First-principles data

compound	symmetry	case	lab value	theory	remark	result
RhCuHf2	P4/mmm	-	-	PET-OMat-S (machine-learned potential)	-	lowest optical phonon at the zone centre (negative if imaginary) 76.44 cm⁻¹
ZnGeO3	R32	-	-	PBEsol	-	calculated band gap 1.58 eV
open-framework Si (Si24)	Cmcm	+1% biaxial strain in the (010) plane	unstrained Si (diamond cubic, Fd-3m): highest zone-centre phonon 520 cm⁻¹ (single crystal, micro-Raman)	SevenNet-0 (machine-learned potential)	without LO-TO splitting	top optical phonon 426 cm⁻¹
BeNbOsGa	F-43m	-	-	HSE06	-	volume 13.8 Å³ per atom
ordered Ga0.5Al0.5N	P-4m2	under 10 GPa pressure	-	SG4	-	volume 10.4 Å³ per atom
PbSrN2	I-42d	-	-	mBEEF	-	hole mass (harmonic mean over directions) 0.894 m_e
ordered ZnTe0.25S0.75	Pm	-	-	optB86b-vdW	doubtful: it includes the strain energy of another functional's geometry	energy of formation -0.68 eV per atom
Sc4CS3	Cmmm	-	-	TM	-	energy of formation -1.76 eV per atom
K2HfTeO6	Fm-3m	+1.2% uniaxial strain along [001]	-	r²SCAN	-	lowest optical phonon at the zone centre (negative if imaginary) 138.2 cm⁻¹; mean electronic relative permittivity 3.867; long-wavelength refractive index (mean over directions) 1.967; birefringence (extraordinary less ordinary index) 0.005
TiMgK2Te4	I-42m	-	-	vdW-DF2	-	energy of formation -0.99 eV per atom
CsCl-type PdLi	Pm-3m	+3% (111) biaxial strain	-	PBEsol	-	calculated band gap 0.00 eV
MoW2S5Te	P3m1	-	-	rVV10	doubtful: the gap is so narrow that the bands may be inverted	hole mass (harmonic mean over directions) 1.004 m_e
Sc3S4	I4/mmm	-0.8% (100) biaxial strain	-	HSE06	-	volume 19.3 Å³ per atom
ZrAuAl	F-43m	-1% biaxial strain in the (001) plane	-	mTASK	-	calculated band gap 0.95 eV
CaZnAuAl	Cmc21	-	-	HSEsol	-	calculated band gap 0.00 eV
CoFe2Rh6Zr3	C2/m	-	-	PBEsol	not the ground state	density of states within about 0.4 eV of the Fermi level 1.089 states/eV per atom; spin polarisation near the Fermi level -12.65 %; shear modulus (Hill average) 87.35 GPa; Young's modulus (Hill average) 225.7 GPa; largest spin moment on one atom 2.549 μB; Poisson's ratio (Hill average) 0.292